orthorhombic InAl2N3 in Immm by PBEsol => calculated minimum direct band gap 2.286 eV
trigonal KAlMo2O8 (potassium aluminium molybdate) in P-3m1, pressure: 1.5 GPa by PBE => calculated minimum direct band gap 3.888 eV
tetragonal Ag2HBr in P4/nmm by HSE06@PBE => calculated minimum direct band gap 2.067 eV
orthorhombic Ti2YKO6 in Amm2 by PBE => calculated minimum direct band gap 2.793 eV
trigonal InScYN3 in P3m1 by HSE06 => calculated minimum direct band gap 3.196 eV
hexagonal ordered Na0.5Li0.5S in P63/mmc, (0001) in-plane biaxial strain of +3% by RPBE => calculated minimum direct band gap 1.167 eV
Tl3AsSe2S in Cm, at 2 GPa by GW (G0W0@PBEsol) => calculated minimum direct band gap 0.460 eV
ordered In0.375Ga0.625Se, nanosheet, -2% in-plane biaxial strain by PBE => calculated minimum direct band gap 1.892 eV
orthorhombic SnHfPb2O6 in Pmm2, (001) in-plane biaxial strain of +3.6% by PBEsol => calculated minimum direct band gap 2.096 eV
rhombohedral Ga4Cl7 in R-3m, pressure: 4 GPa by PBEsol => calculated minimum direct band gap 2.940 eV
SiGe in R-3m by HSE03 => calculated minimum direct band gap 0.934 eV
triclinic TiInScSiO7 in P1 by HSE06 => calculated minimum direct band gap 5.209 eV
cubic perovskite BZO, (001) in-plane biaxial strain of +0.75% by PBE => calculated minimum direct band gap 3.391 eV; vs observed: unstrained BaZrO3 (cubic perovskite, Pm-3m): smallest direct gap = 4.86 eV (UV-visible transmittance)
MoSe2 (molybdenum(IV) selenide), nanosheet, uniaxial ΔL/L_0 = +1.2% along the in-plane direction orthogonal to a shortest lattice vector by PW91 => calculated minimum direct band gap 1.397 eV
tetragonal Mg3STe2 in I-4m2 by B3LYP => calculated minimum direct band gap 3.326 eV
orthorhombic NbTaLi2O6 in Amm2 by HSE06@PBE => calculated minimum direct band gap 5.461 eV
rhombohedral GeAl2SnO6 in R3 by PBE0@PBE => calculated minimum direct band gap 3.893 eV
HfGe2SiO8 in Pmmm by PBEsol => calculated minimum direct band gap 1.524 eV
trigonal CuNa2ClBr2 in P3m1 by PBE+D3(BJ) => calculated minimum direct band gap 1.581 eV
monoclinic ordered In0.25Al0.75N in Cm, +1% uniaxial strain parallel to [001] by mBJ => calculated minimum direct band gap 3.163 eV
rock-salt calcium sulphide in Fm-3m by GW (G0W0@PBE) => calculated minimum direct band gap 5.167 eV; vs observed: smallest direct gap = 5.3 eV
cubic TiSnPb2O6 in Fm-3m by PBE0 (remark: doubtful: the step to a band edge, which was taken from another method's bands, may not hold here) => calculated minimum direct band gap 4.798 eV
rhombohedral NbBiLi2O6 in R3, (0001) in-plane biaxial strain of -1.5% by PBE0@PBE => calculated minimum direct band gap 4.028 eV
6H-carborundum, initial structure: P63mc, variant 2 by LDA => calculated minimum direct band gap 3.084 eV; vs observed: SiC (cubic, F-43m): smallest direct gap = 6.0 eV (300 K)
rock-salt lanthanum monoarsenide, +1.5% uniaxial strain parallel to [110] by r²SCAN (remark: doubtful: the gap is so narrow that the bands may be crossed or inverted) => calculated minimum direct band gap 0.377 eV
hexagonal WSTe in P-6m2 by r²SCAN+rVV10 (remark: doubtful: the gap is so narrow that the bands may be crossed or inverted) => calculated minimum direct band gap 0.236 eV
rhombohedral Sb2S3 (antimony(III) sulfide) in R-3m by HSEsol => calculated minimum direct band gap 0.492 eV; vs observed: Sb2S3 (Pnma): smallest direct gap = 1.72 eV (single crystal, direct, optical absorption)
trigonal Bi2SbTe3 in P3m1 by PBE0@PBE (remark: doubtful: the step to a band edge, which was taken from another method's bands, may not hold here) => calculated minimum direct band gap 0.557 eV
GeSSe, nanosheet by HSEsol (remark: doubtful: the step to a band edge, which was taken from another method's bands, may not hold here) => calculated minimum direct band gap 1.373 eV
Ga4TeSe3 in P2/m, +4.5% biaxial strain in the (001) plane, other dimensions held by PBE+D3 (remark: doubtful: the gap is so narrow that the bands may be crossed or inverted) => calculated minimum direct band gap 0.088 eV
trigonal AlGaInN3 in P3m1, pressure: 1.5 GPa by HSE06@PBE => calculated minimum direct band gap 1.911 eV
rhombohedral Zn3PbS4 in R3m by PBE => calculated minimum direct band gap 1.243 eV